Simulation summary

SevenNet-0 (machine-learned potential) predicts that monoclinic Bi2Br2MnV [Pm, monoclinic] (remark: not the ground state) has a cell volume per atom of 28.6 Å³/atom.

GFN1-xTB (tight binding) predicts that orthorhombic Mo2NbS8W [Pmm2, orthorhombic] (+0.8% uniaxial strain parallel to [100]) has a cell volume per atom of 17.2 Å³/atom.

DFT (PBEsol) gives cubic Ga2LiPt [Fm-3m, cubic] a cell volume per atom of 14.1 Å³/atom. When it is measured, the volume is 13.87 Å³/atom (diffraction).

rigid-ion Morse (force field) predicts that monoclinic ordered GeZr0.5Ti0.5O4 [P2, monoclinic] (+1.5% (001) biaxial strain) has a cell volume per atom of 11.6 Å³/atom.